DFT results

We ran r²SCAN0 on trigonal SrMg2As2 (space group P-3m1, no. 164) (lattice fixed to that of SrMg2Sb2) and found that its calculated energy gap is 2.5 eV.
When rocksalt strontium sulfide (space group Fm-3m, no. 225) is calculated with GW (G₀W₀@LDA), the calculated energy gap is 4.1 eV. In experiments on it, the band gap is 4.3 eV (face-centred cubic).
We ran GW (G₀W₀@PBE) on tetragonal AlBN2 (space group P-4m2, no. 115) and found that its calculated energy gap is 4.5 eV.
We ran r²SCAN on tetragonal LaAgSb2 (space group P4/nmm, no. 129) and found that its calculated energy gap is 0.0 eV. When it is measured, the band gap is 0 eV (a metal, no gap).
We ran revTPSS on Ba2SeS (space group P4/mmm) and found that its calculated energy gap is 2.1 eV.
We ran HSE on orthorhombic InGaBP3 (space group Imm2, no. 44) (lattice fixed to that of InGaBAs3) and found that its calculated energy gap is 1.2 eV.
When trigonal ZrSiC2 (space group P3m1, no. 156) (under uniaxial strain of +2.4% in the [11-20] direction, other dimensions fixed) is calculated with LDA (VWN), the calculated energy gap is 1.0 eV.
When tetragonal InPS4 (space group I-4, no. 82) is calculated with r²SCAN, the calculated energy gap is 2.8 eV. Experimentally, InPS4 (I-4) has a band gap of 3.44 eV.
We ran HSE06@PBE on rock-salt PbSe (space group Fm-3m) and found that its calculated energy gap is 0.6 eV. In experiments on PbSe (Fm-3m), the band gap is 0.28 eV (300 K).
When InAlN2 (space group P3m1) is calculated with HSEsol, the calculated energy gap is 1.7 eV. Experiment gives Al0.5In0.5N (alloy, wurtzite, P63mc) an optical gap of 2.56 eV (film, sputtered on sapphire, degenerate n-type 10^20-10^21 cm-3, Burstein-Moss shifted).
When gallium arsenide ((001) plane strained biaxially by -3%, remaining dimensions unchanged) is calculated with HSE, the calculated energy gap is 1.8 eV. As measured, unstrained GaAs (F-43m) has a band gap of 1.42 eV (298 K, direct).
When tetragonal Zn2SSe (space group P-4m2, no. 115) ((001) plane strained biaxially by -3%) is calculated with LDA, the calculated energy gap is 1.6 eV.
We ran r²SCAN on tetragonal NbZrTi2N4 (space group P4/mmm, no. 123) (lattice fixed to that of HfZrTi2N4) and found that its calculated energy gap is 0.0 eV.
We ran GW (G₀W₀@PBE) on rock-salt CsF (space group Fm-3m) and found that its calculated energy gap is 8.2 eV. Measurements on it find a band gap of 10.0 eV.
When NaCl-type cesium bromide is calculated with GGA-PBE, the calculated energy gap is 4.3 eV. When CsBr (Pm-3m) is measured, the band gap is 7.18 eV.
We ran GGA-PBEsol on rhombohedral K4ZnAs2 (space group R-3m, no. 166) (external pressure of 1 GPa) and found that its calculated energy gap is 0.9 eV.
When aluminum antimonide (under uniaxial strain of +3% in the [110] direction, other dimensions fixed) is calculated with HSE, the calculated energy gap is 1.6 eV. In the lab, unstrained AlSb (zincblende, F-43m) shows a band gap of 1.6 eV (0 K).
When B1 calcium sulfide ((001) plane strained biaxially by -1.5%) is calculated with LDA, the calculated energy gap is 1.9 eV. Experimentally, unstrained CaS (Fm-3m) has a band gap of 4.41 eV.
We ran GW (G₀W₀@PBEsol) on In4P3As (space group P-4m2) and found that its calculated energy gap is 0.8 eV.
We ran r²SCAN on trigonal B2NP (space group P3m1, no. 156) (external pressure of 1.5 GPa) and found that its calculated energy gap is 0.6 eV.
We ran GGA-PBEsol on tetragonal IrAgNiAl3 (space group P4mm, no. 99) and found that its calculated energy gap is 0.0 eV.
When marcasite-type iron diselenide (uniaxial strain ∥ [001]: -2%) is calculated with GGA-PBEsol, the calculated energy gap is 0.2 eV. In experiments on unstrained FeSe2 (Pnnm), the band gap is 0.9 eV.
We ran HSE03 on tetragonal B2AsN (space group P-4m2, no. 115) and found that its calculated energy gap is 0.6 eV.
When zinc-blende BP (space group F-43m) (-1.2% biaxial strain in the (001) plane) is calculated with PBE0, the calculated energy gap is 2.5 eV. In experiments on unstrained BP (F-43m), the band gap is 2.1 eV.